DFT results

At the r²SCAN level, monoclinic hafnium zirconium nitride Hf4Zr2N (space group C2/m) shows an E_form of -0.59 eV/atom.
According to HSE06, monoclinic lithium lutetium gold oxide Li7Lu8AuO16 (space group Pm) has a cell volume per atom of 12.1 Å³ per atom.
At the r²SCAN level, NiMn2FeO6 (space group P1) shows a ρ of 5.53 g/cm³, a formation energy with respect to competing phases of 19 meV atom⁻¹ and a cohesion energy of 5.08 eV/atom.
According to r²SCAN, LuAgAs2 (space group P4/nmm) has a magnetic moment of 0.00 Bohr magnetons per atom.
According to r2SCAN+rVV10, ZnTe (space group P42/mnm) has an E_form of -0.47 eV/atom. As measured, ZnTe (F-43m) has a formation enthalpy of -30 kcal/mol (298 K).
According to r2SCAN+U, monoclinic Cs4NiO2Cl3 (space group P2_1/m) has a ρ of 3.60 g/cm³ and a formation energy with respect to competing phases of 31 meV atom⁻¹.
At the r²SCAN level, NaTl-type lithium aluminide shows a ρ of 1.77 g/cm³, a formation energy with respect to competing phases of -16 meV atom⁻¹, a cohesion energy of 2.78 eV/atom and a D(E_F) of 0.16 per eV per atom. When it is measured, the density is 1.725 g/cm³ (δ, cubic).
According to r²SCAN, tetragonal iron ruthenium phosphide Fe2RuP (space group I-4) has a magnetic moment of 1.40 Bohr magnetons per atom.
According to r2SCAN+U, monoclinic cerium molybdenum oxide CeMo2O7 (space group P2_1/m) has a calculated direct band gap of 0.26 eV.
According to HSE06, RbAg2AsS4 (space group I-42m) has a calculated energy gap of 1.76 eV.
According to r²SCAN, K2Sr(O2)2 (space group P63/mmc) has a ρ of 3.43 g/cm³, a formation energy with respect to competing phases of 183 meV atom⁻¹ and a cohesion energy of 3.53 eV/atom.
According to r2SCAN+U+rVV10, orthorhombic Li11Mn2Br2Cl13 (space group Immm) has a cell volume per atom of 18.8 Å³ per atom.
At the r2SCAN+U level, rhombohedral nickel cobalt titanium oxide NiCoTi2O6 (space group R3) shows a maximum magnetic moment on an individual atom of 2.57 μ_B, a magnetization of 0.00 T and a lowest energy among non-FM spin configurations, referenced to FM of -11 meV per magnetic atom.
At the r2SCAN+rVV10 level, monoclinic silicon monophosphide (SiP) (space group C2/m) shows an E_form of -0.17 eV/atom. Experimentally, SiP (Cmc21) has a formation enthalpy of -61.9 kJ/mol, or -0.321 eV/atom (298 K).
According to r²SCAN, BiPtTe (space group P213) has a cell volume per atom of 25.3 Å³ per atom.
According to r²SCAN, tetragonal europium magnesium fluoride EuMg2F6 (space group P4/mmm) has a cell volume per atom of 13.6 Å³ per atom.
At the r²SCAN level, Li5Ca2Zr3N7 (space group R3m) shows a cell volume per atom of 11.2 Å³ per atom.
According to r²SCAN, hexagonal boron monophosphide (BP) (space group P-6m2) has a cell volume per atom of 17.3 Å³ per atom. Experimentally, BP (F-43m) has a volume of 11.68 Å³/atom (diffraction).
At the r2SCAN+U level, monoclinic iron chromium niobium oxide FeCrNb2O8 (space group P2) shows a magnetic moment of 0.00 Bohr magnetons per atom.
According to r2SCAN+U+rVV10, monoclinic nickelic hydroxide (Ni(OH)3) (space group C2) has an E_form of -1.02 eV/atom. As measured, Ni(OH)3 (phase not stated) has a formation enthalpy of -162.1 kcal/mol (298 K).
According to HSE06, monoclinic Zn3VSiN5 (space group P2_1) has a calculated energy gap of 3.31 eV.
At the r2SCAN+U level, triclinic VBrCl2 (space group P-1) shows a cell volume per atom of 26.4 Å³ per atom.
At the r²SCAN level, orthorhombic intermetallic PdPtAu (space group Pmma) shows an E_form of -0.04 eV/atom.
According to r²SCAN, monoclinic B5C2 (space group C2/m) has a ρ of 2.70 g/cm³ and a cohesion energy of 6.58 eV/atom.
According to PBEsol, EuOBr (space group P4/nmm) has a ΔE(f → empty bands) in the Hubbard-I limit of 8.3 eV.
According to r2SCAN+U, monoclinic Na3Fe(PO4)2 (space group C2/c) has an E_form of -2.40 eV/atom.
At the PBE level, CeIr2Si2 (space group I4/mmm) shows a magnetic moment of 0.11 Bohr magnetons per atom.
At the PBE level, orthorhombic zirconium iron boride Zr3FeB5 (space group Amm2) shows a ρ of 6.34 g/cm³, a formation energy with respect to competing phases of 171 meV atom⁻¹, a cohesion energy of 6.81 eV/atom and a D(E_F) of 0.45 per eV per atom.
At the r2SCAN+rVV10 level, orthorhombic cesium gold antimonide CsAu4Sb2 (space group Cmmm) shows a magnetic moment of 0.00 Bohr magnetons per atom.
At the PBE level, orthorhombic scandium vanadium nickel silicide ScVNi2Si2 (space group Pmn2_1) shows a ρ of 5.53 g/cm³, a cohesion energy of 5.40 eV/atom and a D(E_F) of 0.35 per eV per atom.
At the r²SCAN level, RaBa2Sb2 (space group P-3m1) (temperature: 300, doping: 20) shows a complexity factor N_v*K* at an electron doping level of 10²⁰ cm⁻³ and T = 300 K of 1.7, a ratio of the maximum n-type power factor along the best axis to the worst-axis power factor at the same carrier concentration and 300 K of 1.1, a complexity factor (p-type, 10²⁰ carriers/cm³, 300 K) of 1.3 and a p-type power factor anisotropy at 300 K (best-axis peak over worst-axis value at the same doping) of 9.0.
At the a test of r2SCAN+U+rVV10's magnetic order (no splitting calculated) level, orthorhombic sodium titanium chloride Na2TiCl4 (space group Pbam) shows an average altermagnetic spin splitting (HSE06) of 0.000 eV.